Task: estimate the r²SCAN+D3(BJ) result for neutral C in an interstitial position in HfTaPd6 (P6_3/mmc) (pure-element reservoirs, 32-atom supercell).
Answer: ΔEf 2.1 eV

Q: What does bond-order (force field) give for cubic cadmium(II) selenide (F-43m)?
A: The V/N is 28 Å^3/atom.
Experiment gives CdSe (P63mc) a volume of 28.05 Å³/atom (diffraction).